Ag3Pr2CsTe5 in Cmcm, orthorhombic; r²SCAN+rVV10; V/N 32.2 Å³/atom; vs measured: volume = 32.10 Å³/atom (293 K, diffraction)
TiDySbO6 in P312, trigonal; DFT (r2SCAN); V/N 12.5 Å³/atom
Zn5Cu4 in P4/mmm, tetragonal; r²SCAN+rVV10; V/N 12.8 Å³/atom
SnInRh3Se2 in R-3m, rhombohedral; r²SCAN+rVV10; V/N 18.5 Å³/atom
In2Mg2Se4S in P-3m1, trigonal; hybrid DFT (HSE06); V/N 26.2 Å³/atom
Sn(PO4)(OH) in P-1; hybrid DFT (HSE06); V/N 11.7 Å³/atom
rhombohedral Sb2Te3 in R-3m, rhombohedral; DFT (r2SCAN); V/N 34.2 Å³/atom; vs measured: volume = 31.24 Å³/atom (diffraction)
Cd3NiSc4 in P4/mmm, tetragonal; DFT (r2SCAN); V/N 20.2 Å³/atom